According to PBEsol, K3BaSe2I in P4/mmm has a mass density of 3.071 g/cc, a mean nearest-neighbor separation of 3.308 Å, a unit cell dimension a of 6.617 Å, a length of lattice vector c of 6.663 Å and an I-site bond length averaged over the 6 nearest neighbours of 3.316 Å.
According to PBEsol, MgCdCu2O4 in Pm has a mass density of 5.485 g/cc, a mean nearest-neighbor separation of 1.968 Å, a unit cell dimension a of 5.320 Å, a b-axis lattice constant of 3.361 Å, a length of lattice vector c of 5.565 Å and a conventional unit cell angle β of 94.06 deg.
At the PBEsol level, LaLuAl₂O₆ (lanthanum lutetium aluminum oxide) in #121 shows a mass density of 7.453 g/cc, a mean nearest-neighbor separation of 1.987 Å, a unit cell dimension a of 5.243 Å, a length of lattice vector c of 7.519 Å and a Lu-site bond length averaged over the 4 nearest neighbours of 2.283 Å.
At the PBEsol level, InGaSb₂ (indium gallium antimonide) in #1 (Cm chemical order, 58% hetero-pairs) shows a mass density of 5.630 g/cc and a mean nearest-neighbor separation of 2.696 Å.
According to PBEsol, MgCd₅Te₆ (magnesium cadmium telluride) in #156 has a mass density of 5.485 g/cc, a mean nearest-neighbor separation of 2.806 Å, a unit cell dimension a of 4.583 Å, a length of lattice vector c of 22.50 Å and a Te-site bond length averaged over the 4 nearest neighbours of 2.809 Å.
According to rev-vdW-DF2, Sn2SSe in P21/c has a mass density of 5.539 g/cc, a mean nearest-neighbor separation of 2.691 Å, a unit cell dimension a of 6.023 Å, a b-axis lattice constant of 11.55 Å, a length of lattice vector c of 6.016 Å and a conventional unit cell angle β of 93.51 deg.
At the PBEsol level, Li₂RhInO₄ (lithium rhodium indium oxide) in #164 shows a mass density of 4.916 g/cc, a mean nearest-neighbor separation of 1.855 Å, a unit cell dimension a of 3.218 Å, a length of lattice vector c of 11.13 Å and an In-site bond length averaged over the 6 nearest neighbours of 2.180 Å.
According to PBE+D3(BJ), Hf1 Pt1 S1 Se3 in #156 has a mass density of 8.088 g/cc, a mean nearest-neighbor separation of 2.548 Å, a unit cell dimension a of 3.690 Å, a length of lattice vector c of 11.19 Å and a Hf-site bond length averaged over the 6 nearest neighbours of 2.610 Å.
At the PBE level, AgAu3S2 in C2/m shows a mass density of 9.095 g/cc, a mean nearest-neighbor separation of 2.399 Å, a unit cell dimension a of 16.93 Å, a b-axis lattice constant of 4.513 Å, a length of lattice vector c of 7.846 Å and a conventional unit cell angle β of 111.6 deg.
According to PBEsol, intermetallic ReCuPt₄Ga₂ in #166 (remark: doubtful) has a mass density of 16.79 g/cc and a length of lattice vector c of 21.68 Å.
At the PBE level, intermetallic AgY₂Zn₈In in #47 shows a mass density of 6.860 g/cc, a mean nearest-neighbor separation of 2.689 Å, a unit cell dimension a of 4.390 Å, a b-axis lattice constant of 6.642 Å, a length of lattice vector c of 7.668 Å and an Ag-site bond length averaged over the 14 nearest neighbours of 3.003 Å.
At the PBE level, intermetallic CoPd in #166 shows a mass density of 10.26 g/cc, a mean nearest-neighbor separation of 2.651 Å, a unit cell dimension a of 2.679 Å, a length of lattice vector c of 12.92 Å and a Co-site bond length averaged over the 12 nearest neighbours of 2.665 Å.
At the PBEsol level, CuZn₇O₈ (copper zinc oxide) in #38 shows a mass density of 5.757 g/cc, a mean nearest-neighbor separation of 1.957 Å, a unit cell dimension a of 3.213 Å, a b-axis lattice constant of 12.87 Å, a length of lattice vector c of 9.056 Å and a Cu-site bond length averaged over the 4 nearest neighbours of 1.962 Å.
According to r²SCAN, TaSiC2 in P63mc has a mass density of 7.858 g/cc, a mean nearest-neighbor separation of 1.961 Å, a unit cell dimension a of 3.218 Å, a length of lattice vector c of 10.98 Å and a Ta-site bond length averaged over the 4 nearest neighbours of 2.079 Å.
At the PBEsol level, Hf1 S2 Sb2 Sr1 in #99 shows a mass density of 6.734 g/cc, a mean nearest-neighbor separation of 2.730 Å, a unit cell dimension a of 4.029 Å, a length of lattice vector c of 8.717 Å and a mean radius of the first coordination shell around the sulfur site of 3.221 Å.
At the PBE level, PdIrSi₂ (palladium iridium silicide) in #11 shows a mass density of 9.914 g/cc, a mean nearest-neighbor separation of 2.429 Å, a unit cell dimension a of 5.491 Å, a b-axis lattice constant of 3.534 Å, a length of lattice vector c of 6.125 Å and a conventional unit cell angle β of 90.68 deg.
According to PBE, Ga1 O8 Si2 V1 in #119 has a mass density of 4.375 g/cc, a mean nearest-neighbor separation of 1.685 Å, a unit cell dimension a of 6.188 Å, a length of lattice vector c of 6.043 Å and a Ga-site bond length averaged over the 8 nearest neighbours of 2.140 Å.
As measured, Sr2N (R-3m) has a density of 3.547 g/cm³ (X-ray) and a = 3.85 Å. At the r2SCAN+D3(BJ) level, Sr₂N (strontium nitride) in #166 shows a mass density of 3.583 g/cc, a mean nearest-neighbor separation of 2.595 Å, a unit cell dimension a of 3.821 Å, a length of lattice vector c of 20.80 Å and a Sr-site bond length averaged over the 3 nearest neighbours of 2.595 Å.
At the PBE level, Ge1 Pb1 Se4 in #65 shows a mass density of 5.793 g/cc, a mean nearest-neighbor separation of 2.614 Å, a unit cell dimension a of 8.972 Å, a b-axis lattice constant of 9.191 Å, a length of lattice vector c of 4.142 Å and a mean radius of the first coordination shell around the selenium site of 2.801 Å.
According to PBEsol, LaBiAl2O6 in Fm-3m has a mass density of 7.758 g/cc, a mean nearest-neighbor separation of 2.037 Å, a unit cell dimension a of 7.526 Å and a Bi-site bond length averaged over the 12 nearest neighbours of 2.661 Å.
According to PBE, Nb₃MoN₄ (niobium molybdenum nitride) in #187 has a mass density of 8.322 g/cc, a mean nearest-neighbor separation of 2.216 Å, a unit cell dimension a of 2.947 Å, a length of lattice vector c of 11.43 Å and a Mo-site bond length averaged over the 6 nearest neighbours of 2.193 Å.
Experimentally, SrSnO3 (perovskite, Pnma) has a density of 6.434 g/cm³ (from unit-cell volume). At the PBEsol level, cubic perovskite SrSnO₃ shows a mass density of 6.316 g/cc, a mean nearest-neighbor separation of 2.197 Å, a unit cell dimension a of 4.059 Å and a Sn-site bond length averaged over the 6 nearest neighbours of 2.029 Å.
According to PBE, CuY₂SnS₆ (copper yttrium tin sulfide) in #187 has a mass density of 3.840 g/cc, a mean nearest-neighbor separation of 2.484 Å, a unit cell dimension a of 4.429 Å, a length of lattice vector c of 14.07 Å and a Cu-site bond length averaged over the 5 nearest neighbours of 2.413 Å.
According to PBEsol, Y₂InN₃ (yttrium indium nitride) in #15 has a mass density of 6.729 g/cc, a mean nearest-neighbor separation of 2.382 Å, a unit cell dimension a of 5.835 Å, a b-axis lattice constant of 10.18 Å, a length of lattice vector c of 5.889 Å and a conventional unit cell angle β of 109.2 deg.
At the PBEsol level, intermetallic Fe₂PtCo in #47 shows a mass density of 12.46 g/cc, a mean nearest-neighbor separation of 2.500 Å, a unit cell dimension a of 2.642 Å, a b-axis lattice constant of 3.515 Å, a length of lattice vector c of 5.249 Å and a Co-site bond length averaged over the 12 nearest neighbours of 2.554 Å.
Experiment gives unstrained AuAl2 (fcc, Fm-3m) a density of 7.71 g/cm³ (X-ray density from lattice constant). At the PBE level, purple plague (AuAl₂) in #225 (uniaxial strain ε = -1.6% along [001]) shows a mass density of 7.524 g/cc, a mean nearest-neighbor separation of 2.620 Å, a min. Al–1NN distance of 2.620 Å, a longest center-to-vertex distance in the Al coordination polyhedron of 2.620 Å and an average transverse strain of 0.640 %.
At the PBEsol level, C1 K6 O1 in #187 shows a mass density of 1.850 g/cc, a mean nearest-neighbor separation of 2.838 Å, a unit cell dimension a of 5.530 Å, a length of lattice vector c of 8.898 Å and an O-site bond length averaged over the 5 nearest neighbours of 2.988 Å.
According to PBEsol, Li2WO4 in Fd-3m has a mass density of 5.789 g/cc, a mean nearest-neighbor separation of 1.890 Å, a unit cell dimension a of 8.437 Å and a Li-site bond length averaged over the 6 nearest neighbours of 2.127 Å.
When NbP (tetragonal, I41md) is measured, the density is 6.5 g/cm³ (298 K). At the PBEsol level, NbP in Fm-3m shows a mass density of 6.503 g/cc, a mean nearest-neighbor separation of 2.510 Å, a unit cell dimension a of 5.020 Å and a shortest interatomic distance involving Nb of 2.510 Å.
According to r²SCAN, Hf1 Nb1 O8 Si2 in #3 has a mass density of 5.853 g/cc, a mean nearest-neighbor separation of 1.818 Å, a unit cell dimension a of 5.189 Å, a b-axis lattice constant of 5.328 Å, a length of lattice vector c of 5.268 Å and a conventional unit cell angle β of 117.5 deg.
At the PBEsol level, Hf4TaC5 in I4/mmm shows a mass density of 13.27 g/cc, a mean nearest-neighbor separation of 2.260 Å, a unit cell dimension a of 3.236 Å, a length of lattice vector c of 22.83 Å and a Hf-site bond length averaged over the 6 nearest neighbours of 2.292 Å.
At the PBEsol level, SrCdO₂ (strontium cadmium oxide) in #123 shows a mass density of 6.181 g/cc, a mean nearest-neighbor separation of 2.305 Å, a unit cell dimension a of 4.326 Å, a length of lattice vector c of 3.331 Å and a Cd-site bond length averaged over the 4 nearest neighbours of 2.163 Å.